Calculated properties

compound; symmetry; system; measured; functional; remark; result
tetragonal CoAg2AuIn2; P-4m2; -; -; DFT-r2SCAN; -; electronic DOS in a window of about ±0.2 eV centered on the Fermi energy 0.371 states/eV per atom
trigonal TiRu2MoN4; P-3m1; pressurized to 9 GPa; -; mBEEF; -; electronic DOS in a window of about ±0.2 eV centered on the Fermi energy 0.797 states/eV per atom
theta-TaN; -; shear strain of +6.75% between the [1-100] and [11-20] directions; -; r2SCAN+SOC; -; electronic DOS in a window of about ±0.2 eV centered on the Fermi energy 0.018 states/eV per atom
YCo5; P6/mmm; -; ordered moment 1.77 μB (for Co, polarized neutron diffraction); DFT (LDA); -; "electronic DOS in a window of about ±0.2 eV centered on the Fermi energy 1.727 states/eV per atom; spin polarization P close to the Fermi level -65.23 %; largest local spin magnetic moment μ_spin 1.374 Bohr magnetons"
orthorhombic NbPd2; Immm; (001) in-plane biaxial strain of +2.4%, no out-of-plane cell relaxation; -; DFT-r2SCAN; -; "electronic DOS in a window of about ±0.2 eV centered on the Fermi energy 0.627 states/eV per atom; average band velocity magnitude at EF 5.331 10⁵ m/s; elastic strain energy 25.45 meV per atom; ⟨σ∥⟩ (tension positive) 10.18 GPa"
tetragonal LaTeSe2O; P4/nmm; -; -; DFT (LDA); -; electronic DOS in a window of about ±0.2 eV centered on the Fermi energy 0.166 states/eV per atom
Ta2Cr3C2N3; P3m1; on the lattice of Ta2Mo3C2N3; -; LAK; -; electronic DOS in a window of about ±0.2 eV centered on the Fermi energy 0.321 states/eV per atom
orthorhombic Fe2PtPd3Ni2; Pmmm; -; -; MS-B86bl; -; "electronic DOS in a window of about ±0.2 eV centered on the Fermi energy 0.709 states/eV per atom; spin polarization P close to the Fermi level -55.19 %; largest local spin magnetic moment μ_spin 3.341 Bohr magnetons"
MoSi2-type Cr2Al; -; -; -; r2SCAN+rVV10; -; "electronic DOS in a window of about ±0.2 eV centered on the Fermi energy 0.780 states/eV per atom; average band velocity magnitude at EF 3.021 10⁵ m/s"
tetragonal La5PSb4; I4/mmm; (001) in-plane biaxial strain of +3.6%, no out-of-plane cell relaxation; -; DFT-r2SCAN; -; "electronic DOS in a window of about ±0.2 eV centered on the Fermi energy 0.057 states/eV per atom; elastic strain energy 36.52 meV per atom; ⟨σ∥⟩ (tension positive) 4.369 GPa"
tetragonal AuCu2Li; I-4m2; in the AuCu2Mg lattice; -; DFT-HSE06; -; "electronic DOS in a window of about ±0.2 eV centered on the Fermi energy 0.247 states/eV per atom; average band velocity magnitude at EF 11.24 10⁵ m/s"
orthorhombic Ba2CuO3; Immm; +1.2% (001) biaxial strain; -; DFT-r2SCAN; -; "electronic DOS in a window of about ±0.2 eV centered on the Fermi energy 0.116 states/eV per atom; elastic strain energy 1.992 meV per atom; ⟨σ∥⟩ (tension positive) 1.753 GPa"
tetragonal Sc5Pt4In; P4/mmm; -; -; AM05; doubtful; electronic DOS in a window of about ±0.2 eV centered on the Fermi energy 0.634 states/eV per atom
Ta2PdSb3; P-4m2; -; -; HSE12s; -; electronic DOS in a window of about ±0.2 eV centered on the Fermi energy 0.506 states/eV per atom
tetragonal PbCa2NP; P4/mmm; -; -; LDA (VWN); -; electronic DOS in a window of about ±0.2 eV centered on the Fermi energy 0.232 states/eV per atom
Ni2CdZnSe4; I-42m; -; -; vdW-DF2; -; electronic DOS in a window of about ±0.2 eV centered on the Fermi energy 0.884 states/eV per atom
tetragonal Nb4VC4; I4/m; -; -; DFT-r2SCAN; -; electronic DOS in a window of about ±0.2 eV centered on the Fermi energy 0.414 states/eV per atom
tetragonal CaLaIr4As4; P4/mmm; (001) in-plane biaxial strain of +4.5%, no out-of-plane cell relaxation; -; DFT-r2SCAN; -; "electronic DOS in a window of about ±0.2 eV centered on the Fermi energy 0.591 states/eV per atom; elastic strain energy 70.36 meV per atom; ⟨σ∥⟩ (tension positive) 11.60 GPa"
tetragonal Pd5ZnBi; P4/mmm; +2% (001) biaxial strain; -; r2SCAN+rVV10; doubtful; electronic DOS in a window of about ±0.2 eV centered on the Fermi energy 0.577 states/eV per atom
orthorhombic NiSi; Pmmn; shear strain of +2.4% between the [100] and [001] directions; -; DFT-PBEsol; -; "electronic DOS in a window of about ±0.2 eV centered on the Fermi energy 0.280 states/eV per atom; average band velocity magnitude at EF 5.894 10⁵ m/s; elastic strain energy 2.421 meV per atom; tangential stress 2.860 GPa"
orthorhombic CrFeH; Pmma; -; -; DFT-HSE06; -; electronic DOS in a window of about ±0.2 eV centered on the Fermi energy 0.472 states/eV per atom
Hf3Zr3FeBi2; P-62m; -; -; DFT (LDA); -; electronic DOS in a window of about ±0.2 eV centered on the Fermi energy 0.955 states/eV per atom
YSc2Pd3; P4/mmm; at 10 GPa; -; DFT-PBEsol; -; electronic DOS in a window of about ±0.2 eV centered on the Fermi energy 0.658 states/eV per atom
tetragonal LaPtAuPb2; P4/nmm; -; -; DFT-PBEsol; -; electronic DOS in a window of about ±0.2 eV centered on the Fermi energy 0.433 states/eV per atom